Computed values

Compound, Symmetry, Case, Functional, Remark, Result, measured
Y2Se3, Pnma, -1% biaxial strain in the (001) plane, rev-vdW-DF2, -, longest Y–X distance (X = first-shell neighbor) 2.958 Å; lattice strain perpendicular to the (001) planes 1.071 %, -
LaCrO3, R-3c, -, GGA-PBE, not the ground state, magnetic moment per atom 0.60 μ_B/atom, -
W2MoGe3Si3, Cm, -1.5% axial strain in the [001] direction, SevenNet-0 (machine-learned potential), -, energy difference ΔE with respect to the unstrained lattice 1.619 meV per atom; uniaxial stress σ (positive in tension) -2.440 GPa, -
SiGe, Pmm2, "+3% biaxial strain in the (001) plane, other dimensions held", Tersoff (force field), -, energy difference ΔE with respect to the unstrained lattice 22.34 meV per atom; average of the two in-plane principal stresses (tension taken as positive) 5.260 GPa, -
Pb2SnI6, P-3m1, biaxially strained by -1.5% in the (0001) plane, DFT-LDA, -, calculated band gap 1.81 eV, -
PrBiS2Cl2, P4mm, -, SevenNet-0+D3(BJ) (machine-learned potential), -, lowest ω_opt(Γ) (< 0 if imaginary) -89.77 1/cm, -
HfTi3AlN3, P-3m1, +0.5% uniaxial strain along [0001], GGA-PBE, -, energy difference ΔE with respect to the unstrained lattice 0.268 meV per atom; uniaxial stress σ (positive in tension) 1.449 GPa, -
ScTlS2, P63/mmc, -, GGA-PBEsol, -, static k value 27.8, -
rhodochrosite (MnCO3), R-3c, biaxially strained by -1% in the (10-10) plane, GGA-PBE, -, conduction-band effective mass 1.58 m₀, -
C15 CaAl2, -, -, GGA-PBEsol, -, volume per atom 20.8 Å³ per atom, volume = 21.49 Å³/atom (diffraction)
MoSeTe, -, "sheet, +1.5% uniaxial strain in its plane, at right angles to a shortest lattice vector", GGA-PBEsol, doubtful, EA 4.27 eV, -
Hf5CN4, C2/m, -0.5% axial strain in the [010] direction, PET-MAD-S 1.6 (machine-learned potential), -, volume per atom 11.8 Å³ per atom, -